formula & space group & system & theory & remark & result & lab value \\
\hline
zinc-blende BeS & F-43m & - & DFT-PBEsol & - & Hill-averaged shear modulus G$_H$ 66.21 GPa; VRH-averaged elastic modulus E 162.0 GPa; elastic tensor component C$_{11}$ 160.5 GPa; elastic tensor component C$_{12}$ 65.94 GPa; elastic tensor component C$_{44}$ 82.95 GPa & - \\
CaGaSiH & No. 156 & +3% biaxial (0001) strain at constant perpendicular cell length & MACE-MPA-0 (machine-learned potential) & - & wavenumber of the lowest-lying optical phonon at the Brillouin zone centre (negative if imaginary) 127.2 1/cm & - \\
TiRhIrAl & P4mm & - & DFT-PBEsol & - & ρ$_{calc}$ 10.96 g/cc; mean nearest-neighbor separation 2.623 Å; unit-cell edge length a 3.097 Å; unit-cell edge length c 5.847 Å; ⟨d⟩ from the Ir site to its 8 NNs 2.640 Å & - \\
PbSnTe2 & R-3m & - & HSE06@PBE & - & computed band gap 0.53 eV & - \\
Zr & No. 225 & - & PET-OMat-S (machine-learned potential) & - & atomic volume 23.2 Å³/atom & Zr (Im-3m): volume 23.72 Å³/atom (diffraction) \\
zinc-blende ZnS & No. 216 & - & AM05 & - & atomic volume 19.3 Å³/atom & volume 19.78 Å³/atom (diffraction) \\
titanium niobium carbide (TiNbC) & No. 156 & - & PET-MAD-S 1.6 (machine-learned potential) & doubtful: the cell is unstable against strain in DFT & K$_0$ 166 GPa & - \\
AlBP2 & P-4m2 & on the lattice of GaBP2 & DFT-r2SCAN & - & directionally averaged hole effective mass (harmonic mean) 0.320 m0 & - \\
Cu3Au-type Pt$_3$Sn & - & pressure: 9 GPa & PET-OMAD-S (machine-learned potential) & - & polycrystalline longitudinal sound velocity 4.321 km s⁻¹; S-wave velocity of the polycrystalline material 2.010 km s⁻¹; Debye temperature derived from elastic moduli 271.0 K & - \\
layered LiCoO2 & R-3m & - & PET-OMAD-S (machine-learned potential) & - & elastic tensor component C$_{44}$ 50.83 GPa; Poisson's ratio (Voigt–Reuss–Hill average) 0.259; polycrystalline longitudinal sound velocity 7.303 km s⁻¹; S-wave velocity of the polycrystalline material 4.166 km s⁻¹; Debye temperature derived from elastic moduli 692.3 K & Poisson's ratio 0.24 (pulse-echo ultrasound), longitudinal speed of sound 6.96 km/s (roughly, at 95% of full density, by pulse-echo ultrasound, on a textured polycrystal), transverse speed of sound 4.09 km/s (roughly, at 95% of full density, by pulse-echo ultrasound, on a textured polycrystal) \\
Sc-Pd compound ScPd$_3$ & No. 221 & constrained to the YPd$_3$ lattice & DFT-r2SCAN & - & DOS near E$_F$ (about ±0.2 eV) 0.652 states/eV per atom; mean carrier speed at the Fermi energy 3.801 10⁵ m/s & - \\
titanium tantalum niobium carbide (TiTaNb$_2$C$_4$) & No. 119 & - & DFT-r2SCAN & - & atomic volume 11.0 Å³/atom & - \\
Al$_3$NP$_2$ & No. 156 & - & B3LYP & - & computed band gap 1.38 eV & - \\
Rb$_2$O$_6$IBr & No. 160 & - & DFT-PBEsol & - & ρ$_{calc}$ 4.405 g/cc; mean nearest-neighbor separation 2.010 Å; unit-cell edge length a 6.240 Å; unit-cell edge length c 15.89 Å; mean separation ⟨d⟩ between bromine and its 3 closest neighbors 1.691 Å; mean separation ⟨d⟩ between iodine and its 3 closest neighbors 1.822 Å & - \\
calcium zinc nitride (Ca$_2$ZnN$_2$) & No. 139 & - & GW (G₀W₀@PBE) & - & computed E$_g$^dir 1.972 eV & smallest direct gap 1.9 eV (crystalline Ca2ZnN2, powder) \\
Ti2AgAl & P3m1 & - & DFT-r2SCAN & doubtful & DOS near E$_F$ (about ±0.2 eV) 0.488 states/eV per atom & - \\